DFT results

With PBEsol, we obtain for trigonal Ag2AuCl3 (P-3m1, no. 164) a volume of 20 Å³/atom.

Calculations on In5P4As (R3m) with GFN1-xTB (tight binding) yield a volume of 27 Å³/atom.

With SevenNet-0 (machine-learned potential), we obtain for tetragonal potassium tetrafluoroindate (KInF4) (I4/mcm, no. 140) (remark: doubtful) an energy of formation of -2.6 eV/atom.

With HSE06, we obtain for sphalerite zinc telluride (+1.6% (001) biaxial strain) a computed band gap of 1.8 eV. In the lab, unstrained ZnTe (F-43m) shows a band gap of 2.39 eV (2 K).

With PET-OMAD-S (machine-learned potential), we obtain for tetragonal Pt6GeSb (I4mm, no. 107) an elastic constant C44 of 41.35 GPa and a Poisson's ratio (Hill average) of 0.415.

With PBE, we obtain for monoclinic MnSbS2Br (C2/m, no. 12) (in the ferromagnetic phase) a largest spin moment on one atom of 4.225 μB.

Calculations on chalcopyrite CuAlSe2 (I-42d) with LDA yield a volume of 21 Å³/atom. When CuAlSe2 (I-42d) is measured, the volume is 21.54 Å³/atom (diffraction).

Calculations on HfNb2CN2 (P3m1) (-2% biaxial strain in the (11-20) plane) with PBEsol yield a density of states within about 0.2 eV of the Fermi level of 0.388 states/eV per atom, an energy relative to the unstrained cell of 16.96 meV/atom and a mean in-plane stress, positive in tension of -12.70 GPa.

Calculations on cubic NbMnCoAl (F-43m, no. 216) (-0.5% (001) biaxial strain) with MACE-MPA-0 (machine-learned potential) (remark: without LO-TO splitting) yield a top optical phonon of 328 cm-1.

With PBEsol, we obtain for FePtNi (P3m1) (+1.6% biaxial strain in the (11-20) plane, other dimensions held) a net moment of 1.3 μB/atom.

With PBE, we obtain for hexagonal CuFe (P-6m2, no. 187) (-3% (10-10) biaxial strain) a net moment of 1.2 μB/atom. In the lab, unstrained CuFe (alloy, Fm-3m) shows a saturation moment per atom of 1.162 μB (0 K, saturation magnetization).

Calculations on Ni3Ag3Sn2 (Pm) (+0.8% uniaxial strain along [100]) with PBEsol yield a lattice constant a of 5.266 Å, a lattice constant b of 4.322 Å, a lattice constant c of 5.434 Å, a density of 9.914 g/cm³, a mean distance to the nearest neighbour of 2.586 Å and a shortest distance from Ni to its first shell of neighbours of 2.501 Å.

With LDA, we obtain for tetragonal PbSnF2I2 (P4mm, no. 99) a mean electron mass of 0.34 m_e.

With PBE, we obtain for monoclinic SnSi5Ge6 (Cm, no. 8) a shortest distance from Sn to its first shell of neighbours of 2.596 Å and a longest distance from Sn to its first shell of neighbours of 2.644 Å.

Calculations on orthorhombic titanium monosilicide (TiSi) (Cmmm, no. 65) (uniaxial [001] strain of -3%, laterally clamped) with PET-OMAD-S (machine-learned potential) (remark: without LO-TO splitting) yield a top optical phonon of 402 cm-1.

With PBE+D3(BJ), we obtain for cinnabar-type mercuric oxide (+0.75% (0001) biaxial strain) a lowest optical phonon at the zone centre (negative if imaginary) of 35.81 cm⁻¹.

Calculations on cubic rhodium germanide (RhGe) (Pm-3m, no. 221) (+2.25% shear deformation between [110] and [001]) with PBE yield a density of states within about 0.2 eV of the Fermi level of 1.194 states/eV per atom, a mean Fermi velocity of 3.355 10⁵ m/s, an energy relative to the unstrained cell of 0.756 meV/atom and a shear stress of 0.830 GPa.

With LAK, we obtain for monoclinic HfZr2TiSi4 (Pm, no. 6) (-3% (001) biaxial strain) (remark: doubtful: the average over energy may be far from the value at the Fermi level itself, and can even change the other way) a density of states within about 0.4 eV of the Fermi level of 0.284 states/eV per atom.

With PBEsol, we obtain for tetragonal zirconium dihydride (external pressure of 12 GPa) a volume of 8 Å³/atom. Experimentally, ZrH2 (I4/mmm) at ambient pressure has a volume of 9.25 Å³/atom (diffraction).

With PW91, we obtain for ZrAl3-type MnPd3 (in the ferromagnetic phase) a net moment of 1.2 μB/atom.

Calculations on tetragonal GaCu2Zn (P4/mmm, no. 123) with PBE yield a bulk modulus of 108 GPa.

With PBE, we obtain for cubic perovskite barium zirconate (-0.75% (001) biaxial strain) an energy relative to the unstrained cell of 1.940 meV/atom and a mean in-plane stress, positive in tension of -2.543 GPa.

Calculations on Y5Ni2Bi (I4/mcm) (-2.4% biaxial strain in the (001) plane) with PBEsol yield a strain normal to the (001) plane of 4.222 %.

With EAM (force field), we obtain for Cu2AuAg (Pmm2) (+1% biaxial strain in the (001) plane) an energy relative to the unstrained cell of 1.439 meV/atom and a mean in-plane stress, positive in tension of 1.549 GPa.

Calculations on rhombohedral Fe4Pd (R-3m, no. 166) with PBE yield a density of states within about 0.2 eV of the Fermi level of 0.920 states/eV per atom, a spin polarisation near the Fermi level of -66.17 % and a largest spin moment on one atom of 2.737 μB.

Calculations on orthorhombic Sc2InN3 (Immm, no. 71) with SevenNet-0+D3(BJ) (machine-learned potential) yield a volume of 12 Å³/atom.

With LDA, we obtain for trigonal Sb8Se3S (P3m1, no. 156) (remark: doubtful: it includes the strain energy of another functional's geometry) an energy of formation of -0.1 eV/atom.

Calculations on cubic Ni2MnIn (Fm-3m, no. 225) with PBE yield a density of states within about 0.4 eV of the Fermi level of 0.694 states/eV per atom, a spin polarisation near the Fermi level of -29.33 % and a largest spin moment on one atom of 3.582 μB. Measurements on it find an ordered moment of 3.7 μB (for Mn, 15 K, XMCD).

With PBEsol, we obtain for 2H-SiC (P63mc) (+2.25% shear strain between [1-100] and [0001]) a static permittivity of 11. Measurements on unstrained SiC (4H, P63mc) find a static permittivity of 9.76.

With LDA, we obtain for tetragonal AgScSe2 (P4/mmm, no. 123) an energy of formation of -1.0 eV/atom.

With PBE, we obtain for trigonal InGaPSb (P3m1, no. 156) (external pressure of 6 GPa) (remark: doubtful: the gap is so narrow that the bands may be crossed or inverted) a computed band gap of 0.1 eV.

Calculations on a 2D sheet of Ta4MoS10 (in-plane ε_xx = ε_yy = +3.2%) with PBE yield a mean distance to the nearest neighbour of 2.484 Å, a height between the outermost atoms of 3.099 Å, a shortest distance from S to its first shell of neighbours of 2.451 Å and a longest distance from S to its first shell of neighbours of 2.531 Å.